Computed values

We ran LAK on SrCaSc2P2O2 [Pm] and found that its volume per atom is 23.2 Å^3/atom.

We ran LAK on Zr2Ti2GeSi [P4mm] and found that its volume per atom is 18.4 Å^3/atom.

We ran DFT (PBEsol) on AlN [R3m] (-0.8% [0001] uniaxial strain) and found that its volume per atom is 10.4 Å^3/atom. Measurements on unstrained AlN (P63mc) find a volume of 10.43 Å³/atom (diffraction).

When HfZrN2 [P-3m1] is calculated with DFT (PBEsol), the volume per atom is 11.6 Å^3/atom.

When Ti7Au [P4/mmm] is calculated with DFT (PBEsol), the volume per atom is 16.5 Å^3/atom.

We ran PET-OMAD-S (machine-learned potential) on Na2ZnSiS4 [I-4] and found that its volume per atom is 21.7 Å^3/atom.

We ran WC on delafossite AgInO2 [R-3m] (-2% uniaxial strain along [11-20]) and found that its volume per atom is 14.8 Å^3/atom. When unstrained AgInO2 (R-3m) is measured, the volume is 14.63 Å³/atom (diffraction).

We ran DFT-LDA on Li2SiS3 [Cmc2_1] (at 6 GPa) and found that its volume per atom is 16.7 Å^3/atom.

When CaIn2Ga2 [P-3m1] is calculated with SCAN, the volume per atom is 24.9 Å^3/atom.

When SrNiSiN [P4/nmm] is calculated with r2SCAN meta-GGA, the volume per atom is 15.5 Å^3/atom.

We ran r2SCAN meta-GGA on Ca4Cu3AuGa2 [Cm] and found that its volume per atom is 21.1 Å^3/atom.

We ran PET-MAD-S 1.6 (machine-learned potential) on SnGe [R-3m] (at 0.5 GPa) and found that its volume per atom is 29.2 Å^3/atom.

We ran TM on LuPd2Ag [P4/mmm] and found that its volume per atom is 17.0 Å^3/atom.

We ran PET-OMat-S (machine-learned potential) on MnGaGe [P4/nmm] and found that its volume per atom is 15.2 Å^3/atom.

We ran r2SCAN+D3(BJ)-ATM on Sc3VO4Br4 [Fmm2] (at 1.5 GPa) and found that its volume per atom is 18.9 Å^3/atom.

When TaV3Nb2Ru2 [Fmmm] is calculated with HSE06 hybrid DFT, the volume per atom is 14.8 Å^3/atom.